Within r²SCAN+rVV10, the (100) surface of Pt3Si (Pnma) (13.8 Å film) (remark: doubtful: it includes the strain energy of another functional's geometry) is found to have a surface energy γ of 2.12 J m⁻².
A neutral vacancy on the Se sublattice (VSe) (next to 3 Hf) in a sheet of Hf2TaSe6 (pure-element reservoirs, 27-atom supercell) was studied in DFT (r2SCAN), where its formation energy E_f equals 3.20 eV.
Within DFT (r2SCAN), ordered InAl0.5Ga2.5BP5 (Cm) is found to have a theoretical band-gap energy of 0.35 eV.
CaRhBi(010) (Pnma) (9.3 Å thick) was studied in rev-vdW-DF2, where its DOS near EF (about ±0.2 eV) equals 0.715 states/eV per atom.
Within DFT (PBEsol), Mg3Ru2PtSn3 (P-62m) is found to have a ΔEf of -0.31 eV/atom.
Within LDA+U, a vanadium-for-Ga substitution (site 2 of 2) in 3R-GaSe (x_V = 25%) (remark: doubtful: the moment doesn't fit the electron count, so bands are partly filled on this k-mesh) is found to have a theoretical HOMO-LUMO gap of 0.000 eV.
Within DFT (r2SCAN), ordered Mg0.4Cd0.6Te (Imm2) is found to have a ΔEf of -0.76 eV/atom.
The (100) surface of Sc4GeO8 (C2/m) (5.0 Å film) was studied in r²SCAN+D3(BJ)-ATM, where its ionisation energy equals 6.38 eV.
Bi substituting for Si in Mg2SiO4 (P-3m1) (1 in 6) was studied in rSCAN, where its net spin magnetisation per cell equals 1 μ_B and its highest spin magnetic moment among all atomic sites equals 0.269 μ_B.
A Pt-for-Ag substitution (PtAg) in Mo6CoAg (Pm-3) (1/4 substitution) was studied in DFT (r2SCAN) (remark: doubtful), where its substitution energy equals -2.26 eV.
Ag2PbBr4(110) (C2/m) (4.2 Å thick) was studied in DFT (PBEsol), where its surface energy γ equals 0.22 J m⁻².
V-phase Sc2AlSi2(100) (9.8 Å thick) was studied in hybrid DFT (HSE06), where its vacuum work function equals 3.51 eV.
The (110) surface of Hg2SSe (I-42d) (8.5 Å film) was studied in PBEsol+D3(BJ), where its ionisation energy equals 5.45 eV.
Mn2Cr3AlSe8 (R-3m) was studied in PBEsol+DMFT, where its maximum PM-phase persistent d-shell moment equals 4.775 μ_B and its max. instantaneous d moment equals 4.800 μ_B.
A Mo-for-Si substitution (MoSi) (site 5 of 5) in 15R-SiC (R3m) (x_Mo = 20%) was studied in hybrid DFT (HSE06), where its theoretical HOMO-LUMO gap equals 0.000 eV.
Within vdW-DF-C09, an Au-for-Ni substitution (AuNi) (site 1 of 3) in Cr3Ni5 (Cmmm) (1/20 substitution) (remark: doubtful: it includes the strain energy of another functional's geometry) is found to have a substitution energy of 0.77 eV.
Within rMS-RPBEl, a neutral vacancy on the Ca sublattice (VCa) (14-fold site) in Ca2PdAu3In2 (P3m1) (pure-element reservoirs, 32-atom supercell) (remark: doubtful: it includes the strain energy of another functional's geometry) is found to have a formation energy E_f of 2.87 eV.
Te substituting for Zn (site 1 of 2) in Zn3V2O8 (Cmce) (1 in 6) was studied in DFT (PBEsol), where its theoretical maximum gap around the Fermi energy equals 1.978 eV and its theoretical HOMO-LUMO gap equals 0.000 eV. Measurements on undoped Zn3V2O8 (Cmce) find a band gap of 2.96 eV (powder, UV-vis absorption edge with integrating sphere).
Within DFT (PBEsol), a two-dimensional crystal of ordered LaSe0.5S0.5Te2 is found to have a DOS near EF (about ±0.4 eV) of 0.173 states/eV per atom.
Within hybrid DFT (HSE06), Sb substituting for Te (site 1 of 3) in MgHg2Te3 (Cc) (1 in 18) (remark: doubtful: it includes the strain energy of another functional's geometry) is found to have a substitution energy of 1.73 eV.
Within SevenNet-l3i5 (machine-learned potential), Fe8Pt7Sb (Fmmm) (closely spaced impurity pair) is found to have a pairwise interaction energy ΔE_int (positive = repulsive) of 0.088 eV.
Within DFT (PBEsol), Co2PdPtNi8 (C2/m) is found to have an average volume per atom of 11.2 A^3/atom.
Ba2UCoO6 (Fm-3m) was studied in DFT (r2SCAN), where its ΔEf equals -2.90 eV/atom.
Within PET-OMAD-S (machine-learned potential), ordered Zr0.75Ti0.25Rh (P4/mmm) (remark: without LO-TO splitting) is found to have a highest Γ-point phonon frequency of 249 cm⁻¹.
A Si-for-Al substitution (SiAl) in UCoAl (P-62m) (1/9 substitution) was studied in DFT (PBEsol), where its lattice parameter a equals 6.435 Å, its cell parameter along the c axis equals 3.970 Å, its mean distance between the dopant and its 12 nearest neighbours equals 2.758 Å and its change in cell volume per atom equals -0.495 %.
Within HSE12s, Zr4AlN3 (P6_3/mmc) is found to have a DOS near EF (about ±0.4 eV) of 0.220 states/eV per atom.
Within DFT (r2SCAN), a Pb-for-Mo substitution (PbMo) in TiWMo2Co12 (P-6m2) (1/6 substitution) is found to have a substitution energy of 2.65 eV.
Neutral antisite Co on the Zn sublattice (CoZn) (12-fold site) in HfCo4Zn8 (C2/m) (pure-element reservoirs, 26-atom supercell) was studied in SevenNet-l3i5 (machine-learned potential), where its formation energy E_f equals -0.16 eV.
Within HSEsol, Ag2PO4 (Fddd) is found to have a DOS near EF (about ±0.4 eV) of 0.244 states/eV per atom.
Within DFT (r2SCAN), Po3Se (Im-3m) is found to have a D_calc of 8.756 g/cm^3, an avg. NN distance rNN of 3.223 Å, a lattice parameter a of 6.445 Å, an average distance between Po and its 6 nearest neighbours of 3.223 Å and an average distance between Se and its 6 nearest neighbours of 3.223 Å.
Within PET-MAD-S 1.6 (machine-learned potential), a neutral vacancy on the Se sublattice (VSe) (site 1 of 3) in HfPt2S3Se3 (P3m1) (pure-element reservoirs, 36-atom supercell) (remark: doubtful: it includes the strain energy of another functional's geometry) is found to have a formation energy E_f of 2.42 eV.
Cu2ZrSSeTe (C2/m) was studied in r²SCAN+rVV10, where its direction-averaged hole mass mh (harmonic mean) equals 0.316 m_0.